GGA-PBEsol gives CaCuP [P63/mmc] a lattice constant a of 3.980 Å, a lattice constant c of 7.802 Å, a density of 4.176 g/cm³ and a mean distance to the nearest neighbour of 2.537 Å. Experiment gives it a = 4.06, c = 7.811 Å (powder XRD). GGA-PBEsol predicts that LaSF [P4/nmm] has a lattice constant a of 4.005 Å, a lattice constant c of 6.903 Å, a density of 5.698 g/cm³ and a mean distance to the nearest neighbour of 2.671 Å. Experiment gives LaSF (P4/nmm) a = 4.04 Å (PbFCl type, X-ray powder diffraction) and a density of 5.54 g/cm³ (tetragonal PbFCl type, 298 K, directly measured, not X-ray). r²SCAN gives Mg₃Sb₂ [P-3m1] a lattice constant a of 4.568 Å, a lattice constant c of 7.241 Å, a density of 4.016 g/cm³, a mean distance to the nearest neighbour of 2.879 Å, a shortest distance from Sb to its first shell of neighbours of 2.821 Å and a longest distance from Sb to its first shell of neighbours of 3.113 Å. Experiment gives it a = 4.582, c = 7.243 Å (La2O3 type, alpha form) and a density of 3.99 g/cm³ (hexagonal, 298 K). GGA-PBEsol predicts that rutile MgF₂ [P4₂/mnm] has a lattice constant a of 4.626 Å, a lattice constant c of 3.055 Å, a density of 3.165 g/cm³, a mean distance to the nearest neighbour of 1.984 Å and a mean distance from Mg to its 6 nearest neighbours of 1.993 Å. Measurements on MgF2 (P42/mnm) find a = 4.623, c = 3.052 Å (tetragonal, 298 K) and a density of 3.177 g/cm³ (sellaite, X-ray). r²SCAN predicts that stannite Cu₂CdSnTe₄ has a lattice constant a of 6.255 Å, a lattice constant c of 12.38 Å, a density of 5.958 g/cm³ and a mean distance to the nearest neighbour of 2.645 Å. Experiment gives Cu2CdSnTe4 (I-42m) a = 6.198, c = 12.256 Å (tetragonal) and a density of 6.1318 g/cm³ (tetragonal, calculated from lattice parameters, X-ray diffraction). GGA-PBEsol gives VWN₂ [Imm2] a lattice constant a of 2.799 Å, a lattice constant b of 5.465 Å, a lattice constant c of 4.828 Å, a density of 11.82 g/cm³ and a mean distance to the nearest neighbour of 2.106 Å. GGA-PBEsol predicts that GeSiC₂ [R3m] (+2.4% biaxial strain in the (0001) plane) has a lattice constant a of 3.224 Å, a lattice constant c of 16.09 Å, a density of 4.292 g/cm³, a mean distance to the nearest neighbour of 1.785 Å, a shortest distance from Ge to its first shell of neighbours of 2.001 Å and a longest distance from Ge to its first shell of neighbours of 2.001 Å. GGA-PBEsol predicts that HT-LiCoO₂ has a lattice constant a of 2.815 Å, a lattice constant c of 13.80 Å, a density of 5.148 g/cm³, a mean distance to the nearest neighbour of 1.951 Å and a mean distance from Co to its 6 nearest neighbours of 1.908 Å. Experiment gives it a = 2.819, c = 14.069 Å (α-NaFeO2 type) and a density of 5.05 g/cm³ (layered rhombohedral). GGA-PBEsol predicts that M'-type YTaO₄ has a lattice constant a of 5.105 Å, a lattice constant b of 5.422 Å, a lattice constant c of 5.287 Å, a density of 7.630 g/cm³, a mean distance to the nearest neighbour of 1.978 Å and a β of the conventional cell of 96.73 °. Experimentally, it has a = 5.108 Å (powder XRD, on the paper's own axes). Experimentally, YTaO4 (M' monoclinic, P2/c) has a density of 7.55 g/cm³ (lightly doped phosphor). GGA-PBEsol gives ZnCu [R-3m] a lattice constant a of 4.118 Å, a lattice constant c of 5.049 Å, a density of 8.661 g/cm³, a mean distance to the nearest neighbour of 2.522 Å and a mean distance from Zn to its 8 nearest neighbours of 2.523 Å. In the lab, ZnCu (zhanghengite, Pm-3m) shows a density of 8.32 g/cm³ (calculated from X-ray cell). GGA-PBEsol predicts that akimotoite (MgSiO₃) [R-3] (at 12 GPa) has a lattice constant a of 4.677 Å, a lattice constant c of 13.27 Å, a density of 3.980 g/cm³, a mean distance to the nearest neighbour of 1.790 Å, a shortest distance from Mg to its first shell of neighbours of 1.957 Å and a longest distance from Mg to its first shell of neighbours of 2.114 Å. In experiments on MgSiO3 (akimotoite, R-3) at ambient pressure, the density is 3.8 g/cm³. In experiments on MgSiO3 (ilmenite, R-3) at ambient pressure, a = 4.72, c = 13.52 Å. rev-vdW-DF2 predicts that BN [P-6m2] (-1.5% biaxial strain in the (0001) plane) has a lattice constant a of 2.474 Å, a lattice constant c of 6.489 Å, a density of 2.396 g/cm³, a mean distance to the nearest neighbour of 1.428 Å, a shortest distance from B to its first shell of neighbours of 1.428 Å and a longest distance from B to its first shell of neighbours of 1.428 Å. Measurements on unstrained BN (cubic (borazon), F-43m) find a density of 3.45 g/cm³ (single crystal). Measurements on unstrained BN (α-BN, graphite type, P-6m2) find a = 2.504, c = 6.674 Å. GGA-PBEsol gives Ni3Si [Pm-3m] (-0.8% uniaxial strain along [111]) a lattice constant a of 3.456 Å, a density of 8.210 g/cm³, a mean distance to the nearest neighbour of 2.436 Å, a shortest distance from Ni to its first shell of neighbours of 2.436 Å, a longest distance from Ni to its first shell of neighbours of 2.452 Å and a mean transverse strain of 0.201 %. Experiment gives unstrained Ni3Si (cubic, Pm-3m) a density of 7.9 g/cm³. Experiment gives unstrained Ni3Si (β1, AuCu3 type, Pm-3m) a = 3.506 Å. GGA-PBEsol predicts that Ru₃Rh [P-6m2] has a lattice constant a of 2.691 Å, a lattice constant c of 8.532 Å, a density of 12.61 g/cm³ and a mean distance to the nearest neighbour of 2.622 Å. GGA-PBEsol gives ε-Ti₂N (+2.4% uniaxial strain along [110]) a lattice constant a of 4.951 Å, a lattice constant c of 2.990 Å, a density of 4.975 g/cm³, a mean distance to the nearest neighbour of 2.057 Å, a shortest distance from N to its first shell of neighbours of 2.046 Å and a longest distance from N to its first shell of neighbours of 2.109 Å. When unstrained Ti2N (P42/mnm) is measured, a = 4.945, c = 3.034 Å (diffraction) and the density is 4.91 g/cm³ (X-ray density). GGA-PBEsol predicts that Ti2HfCN2 [I4/mmm] has a lattice constant a of 3.099 Å, a lattice constant c of 12.93 Å, a density of 8.403 g/cm³ and a mean distance to the nearest neighbour of 2.109 Å. GGA-PBEsol predicts that monteponite (CdO) (at 4 GPa) has a lattice constant a of 4.667 Å, a density of 8.391 g/cm³, a mean distance to the nearest neighbour of 2.333 Å, a shortest distance from Cd to its first shell of neighbours of 2.333 Å, a longest distance from Cd to its first shell of neighbours of 2.333 Å and a change in volume of -2.537 %. When CdO (cubic, Fm-3m) at ambient pressure is measured, the density is 8150 kg/m³ (298 K). When CdO (rock salt, Fm-3m) at ambient pressure is measured, a = 4.72 Å (X-ray diffraction). GGA-PBEsol gives Mg2Si [Fm-3m] a lattice constant a of 6.325 Å, a density of 2.014 g/cm³ and a mean distance to the nearest neighbour of 2.739 Å. Experimentally, it has a = 6.351 Å and a density of 1.988 g/cm³ (CaF2 type). r²SCAN gives alpha-GeTe [R3m] a lattice constant a of 4.187 Å, a lattice constant c of 11.01 Å, a density of 5.965 g/cm³, a mean distance to the nearest neighbour of 2.816 Å, a shortest distance from Ge to its first shell of neighbours of 2.816 Å and a longest distance from Ge to its first shell of neighbours of 3.287 Å. As measured, it has a = 4.164, c = 10.69 Å (rhombohedral, 298 K, hexagonal axes) and a density of 6.2 g/cm³ (approximate). GGA-PBEsol predicts that rutile-type RhO₂ (-4.5% biaxial strain in the (110) plane) has a lattice constant a of 4.430 Å, a lattice constant c of 2.940 Å, a density of 7.784 g/cm³, a mean distance to the nearest neighbour of 1.884 Å, a shortest distance from Rh to its first shell of neighbours of 1.839 Å and a longest distance from Rh to its first shell of neighbours of 1.963 Å. In experiments on unstrained RhO2 (P42/mnm), the density is 7.19 g/cm³. In experiments on unstrained RhO2 (rutile, P42/mnm), a = 4.489, c = 3.09 Å. GGA-PBEsol gives ScInN2 [R3m] a lattice constant a of 3.489 Å, a lattice constant c of 16.88 Å, a density of 5.256 g/cm³ and a mean distance to the nearest neighbour of 2.104 Å. GGA-PBEsol predicts that YCu [Pm-3m] has a lattice constant a of 3.424 Å, a density of 6.309 g/cm³ and a mean distance to the nearest neighbour of 2.965 Å. As measured, YCu (Pm-3m) has a = 3.477 Å (300 K). GGA-PBEsol predicts that CrB-type CaSi [Cmcm] has a lattice constant a of 4.474 Å, a lattice constant b of 10.67 Å, a lattice constant c of 3.867 Å, a density of 2.453 g/cm³ and a mean distance to the nearest neighbour of 2.741 Å. Experiment gives CaSi (Cmcm) a = 4.59, b = 10.795, c = 3.91 Å (diffraction, on the paper's own axes) and a density of 2.39 g/cm³. GGA-PBEsol predicts that D022 TiAl₃ [I4/mmm] has a lattice constant a of 3.815 Å, a lattice constant c of 8.556 Å, a density of 3.436 g/cm³ and a mean distance to the nearest neighbour of 2.698 Å. In the lab, TiAl3 (I4/mmm) shows a = 3.854, c = 8.584 Å (DO22, powder diffraction) and a density of 3.4 g/cm³. GGA-PBEsol predicts that WC-type NbN [P-6m2] (-2% biaxial strain in the (11-20) plane) has a lattice constant a of 2.901 Å, a lattice constant c of 2.799 Å, a density of 8.556 g/cm³, a mean distance to the nearest neighbour of 2.181 Å, a shortest distance from N to its first shell of neighbours of 2.181 Å and a longest distance from N to its first shell of neighbours of 2.200 Å. In the lab, unstrained NbN (WC type, P-6m2) shows a = 2.95 Å (Nb-rich limit of homogeneity range). In the lab, unstrained NbN (fcc, Fm-3m) shows a density of 8.47 g/cm³. GGA-PBEsol predicts that InGaN₂ [R-3m] (-3% biaxial strain in the (0001) plane) has a lattice constant a of 3.044 Å, a lattice constant c of 15.68 Å, a density of 8.414 g/cm³, a mean distance to the nearest neighbour of 2.153 Å, a shortest distance from Ga to its first shell of neighbours of 2.114 Å and a longest distance from Ga to its first shell of neighbours of 2.114 Å. r²SCAN predicts that fluorite-type HgF₂ (at 6 GPa) has a lattice constant a of 5.471 Å, a density of 9.678 g/cm³, a mean distance to the nearest neighbour of 2.369 Å, a shortest distance from Hg to its first shell of neighbours of 2.369 Å, a longest distance from Hg to its first shell of neighbours of 2.369 Å and a change in volume of -4.877 %. Measurements on HgF2 (fluorite type, Fm-3m) at ambient pressure find a = 5.54 Å. GGA-PBEsol gives omega-phase Ti (-1% biaxial strain in the (0001) plane) a lattice constant a of 4.469 Å, a lattice constant c of 2.813 Å, a density of 4.901 g/cm³, a mean distance to the nearest neighbour of 2.658 Å, a shortest distance from Ti to its first shell of neighbours of 2.580 Å and a longest distance from Ti to its first shell of neighbours of 2.939 Å. Experiment gives unstrained Ti (P6/mmm) a = 4.627, c = 2.83 Å (polycrystal, X-ray diffraction). Experiment gives unstrained Ti (phase not stated) a density of 4510 kg/m³, or 4.51 g/cm³ (100 K). GGA-PBEsol gives B1 AgBr a lattice constant a of 5.673 Å, a density of 6.832 g/cm³, a mean distance to the nearest neighbour of 2.836 Å and a mean distance from Ag to its 6 nearest neighbours of 2.836 Å. In experiments on it, a = 5.77 Å (sodium chloride structure, 298 K) and the density is 6.473 g/cm³ (rock-salt). GGA-PBEsol predicts that L12 ScAl₃ (at 15 GPa) has a lattice constant a of 3.904 Å, a density of 3.512 g/cm³, a mean distance to the nearest neighbour of 2.761 Å, a shortest distance from Al to its first shell of neighbours of 2.761 Å, a longest distance from Al to its first shell of neighbours of 2.761 Å and a change in volume of -11.89 %. Experiment gives ScAl3 (cubic, Pm-3m) at ambient pressure a = 4.104 Å. Experiment gives ScAl3 (Pm-3m) at ambient pressure a density of 3.032 g/cm³ (X-ray density). r²SCAN predicts that ZrTiC [R3m] has a lattice constant a of 3.217 Å, a lattice constant c of 15.23 Å, a density of 5.514 g/cm³ and a mean distance to the nearest neighbour of 2.182 Å. GGA-PBEsol gives wurtzite ZnO [P6₃mc] (+2.4% biaxial strain in the (0001) plane) a lattice constant a of 3.309 Å, a lattice constant c of 5.080 Å, a density of 5.611 g/cm³, a mean distance to the nearest neighbour of 1.987 Å, a shortest distance from O to its first shell of neighbours of 1.987 Å and a longest distance from O to its first shell of neighbours of 1.993 Å. In experiments on unstrained ZnO (P63mc), the density is 5.66 g/cm³ (300 K). In experiments on unstrained ZnO (zincite, P63mc), a = 3.25, c = 5.19 Å.